compound, space group, theory, remark, atomic volume [Å^3/atom], experiment
intermetallic Fe4Pt3Pd2, #12, r²SCAN+rVV10, -, 13.9, -
Ta8Nb, I4/mmm, MACE-MPA-0 (machine-learned potential), -, 18.3, -
Nb2MoGe2, P4/mbm, vdW-DF2, -, 17.6, -
TiW2NbO8 (titanium tungsten niobium oxide), #35, r2SCAN, -, 11.1, -
MgPbSSe, P-6m2, SevenNet-0 (machine-learned potential), -, 23.9, -
Mn2Co4AlSi (manganese cobalt aluminum silicide), #12, MACE-MPA-0 (machine-learned potential), -, 11.4, -
ordered Mg0.2Zn0.8O, #139, r2SCAN, -, 9.7, -
In4AlAsSb4, Cm, PBEsol, -, 31.9, -
ordered In0.75Ga0.25Sb, #38, LDA, -, 34.1, -
intermetallic Mn2Ru5RhGa4, #8, SevenNet-l3i5 (machine-learned potential), not the ground state, 13.7, -
monoclinic Cu2SiS3, -, MACE-MPA-0 (machine-learned potential), -, 17.8, -
intermetallic Ta3Mo5, #107, EAM (force field), -, 16.4, -
Sn2NiF6 (tin nickel fluoride), #147, PBEsol, -, 13.9, -
CaMoO4, I41/amd, r2SCAN, -, 14.9, "CaMoO4 (I41/a): volume 12.99 Å³/atom (298 K, diffraction)"
Rb2ZrCl2I4, #12, PET-OMat-S (machine-learned potential), -, 41.4, -
InGa2Sb3 (indium gallium antimonide), #36, r²SCAN+rVV10, -, 30.4, -
ordered Ba0.5Sr0.5Zr0.5Ti0.5O3, #216, AM05, -, 13.3, -
TeSe2, #5, r²SCAN+D3(BJ), -, 29.0, -
intermetallic TiNiAl2, #123, MACE-MPA-0 (machine-learned potential), -, 14.0, -
ZrV2N, P4/nmm, SG4, -, 12.8, -
intermetallic HfRuPdGa, #119, r²SCAN+rVV10, -, 15.4, -
Mg2NiCoSb2 (magnesium nickel cobalt antimonide), #72, r2SCAN, -, 18.3, -
NiAsO4, #109, MACE-MPA-0 (machine-learned potential), -, 9.7, -
HfTiTe6, P1, rVV10, -, 29.4, -
BaPbI, R-3m, SevenNet-l3i5+D3(BJ) (machine-learned potential), -, 44.1, -
Li2TlCl3 (lithium thallium chloride), #115, r²SCAN+rVV10, -, 22.5, -
MgZn2Te3 (magnesium zinc telluride), #20, PBEsol, -, 29.7, -
Cs3TaPo4, #217, PBEsol, -, 48.5, -
Te2O3ClF, #1, r²SCAN+D3(BJ), -, 17.6, -
SmOF, Pnma, PET-OMat-S (machine-learned potential), -, 13.6, -
intermetallic Fe8Pt6CoPd, #2, PBEsol, -, 13.1, -
Ti2MnSeS5, #8, rVV10, -, 19.7, -